Ba3PH3 (R-3c) / r2SCAN / cell volume per atom: 26 Å3/atom
ScZrBBr2 (R3m) / rev-vdW-DF2 / cell volume per atom: 21 Å3/atom
LaYPd2 (Amm2) / PBEsol / cell volume per atom: 23 Å3/atom
AcIr2Al3 (P6/mmm) / PBE / cell volume per atom: 19 Å3/atom
RbCeO2F (P4/mmm) / r2SCAN+rVV10 / cell volume per atom: 18 Å3/atom
HfNi2Si2 (I4/mmm) / PBEsol / cell volume per atom: 13 Å3/atom
YPt2 (P63/mmc) / r2SCAN / cell volume per atom: 19 Å3/atom [experiment: YPt2 (Fd-3m): volume = 18.34 Å³/atom (diffraction)]
AcIr3B2 (P6/mmm) / r2SCAN / cell volume per atom: 14 Å3/atom
Na2Pd2Ag (Immm) / r2SCAN / cell volume per atom: 21 Å3/atom
Mg2Ni3Si Laves phase / r2SCAN / cell volume per atom: 13 Å3/atom
Ba2BiMgO6 (Fm-3m) / r2SCAN / cell volume per atom: 15 Å3/atom
DyPtP (P-6m2) / r2SCAN / cell volume per atom: 19 Å3/atom
Mg (P63/mmc) / r2SCAN / cell volume per atom: 24 Å3/atom
YRhPb (P-62m) / PBE / cell volume per atom: 22 Å3/atom
ZnSb2F12 (R-3) / r2SCAN+rVV10 / cell volume per atom: 13 Å3/atom
ErPt (Cmcm) / r2SCAN / cell volume per atom: 21 Å3/atom